First-principles data

Crystal, Symmetry, System, Functional, Remark, Result, lab value
orthorhombic BiTaSe4, #52, -, DFT (r2SCAN), doubtful: it includes the strain energy of another functional's geometry, ΔEf -0.45 eV atom⁻¹, -
CSe2, P42/mnm, at 1 GPa, optB88-vdW, -, V/N 27.3 Å3/atom, -
monoclinic Bi4S2TeSeCl4, #8, -, GLLB-SC, -, hole conductivity effective mass (directional harmonic mean) 1.775 m₀, -
monoclinic MoTiSSe3, #6, using the HfTiSSe3 cell parameters, rev-vdW-DF2, -, D(E) averaged from about 0.2 eV below to about 0.2 eV above EF 0.773 states/eV per atom; spin polarization ratio near the Fermi energy -1.38 %; maximum local spin moment 0.404 μ_B, -
rutile VO2, P42/mnm, +0.75% uniaxial strain along [110], DFT-PBEsol, -, magnetic moment per atom 0.33 μB/atom, -
BiGaO3, R-3c, -, MS0, -, hole conductivity effective mass (directional harmonic mean) 0.946 m₀, -
tetragonal Y4LuP5, #87, "under biaxial strain of +3% in the (001) plane, other dimensions fixed", hybrid DFT (HSE06), -, calculated energy gap 0.00 eV, -
cubic CoNi, #221, -, hybrid DFT (HSE06), -, magnetic moment per atom 1.39 μB/atom, "Co0.5Ni0.5 (alloy, Fm-3m): saturation moment per atom 1.14 μB"
tetragonal NbRh, #123, -, DFT-PBEsol, -, unit cell dimension a 2.827 Å; c lattice constant 3.831 Å; density ρ 10.62 g/cm3; mean distance to the closest neighbouring atom 2.768 Å, "a = 2.842, c = 3.809 Å (diffraction)"
trigonal Mn3Fe2Pt, #156, -, DFT (r2SCAN), not the ground state, D(E) averaged from about 0.2 eV below to about 0.2 eV above EF 0.854 states/eV per atom; spin polarization ratio near the Fermi energy -61.04 %; Hill shear modulus 41.35 GPa; Young's modulus (Voigt–Reuss–Hill average) 109.7 GPa; elastic stiffness constant C11 207.7 GPa; elastic stiffness constant C12 59.69 GPa, -
C4H12F4O2Se2Sn2, P-1, -2.4% uniaxial strain along [100], rVV10, -, calculated energy gap 3.48 eV, -
hexagonal Mn2MoN, #187, -, DFT (LDA), doubtful: it includes the strain energy of another functional's geometry, ΔEf -0.36 eV atom⁻¹, -
tetragonal Mg4MnSe4Te, #82, -, TM, doubtful: it includes the strain energy of another functional's geometry, ΔEf -0.98 eV atom⁻¹, -
MgZnSSe, R3m, -, DFT (r2SCAN), -, effective mass of electrons 0.20 m₀, -
rock-salt ScSb, -, -, PET-OMat-S (machine-learned potential), -, V/N 25.6 Å3/atom, volume 24.87 Å³/atom (diffraction)
tetragonal Hf2Ti3CN4, #107, biaxially strained by -3% in the (110) plane, DFT (r2SCAN), -, V/N 10.1 Å3/atom, -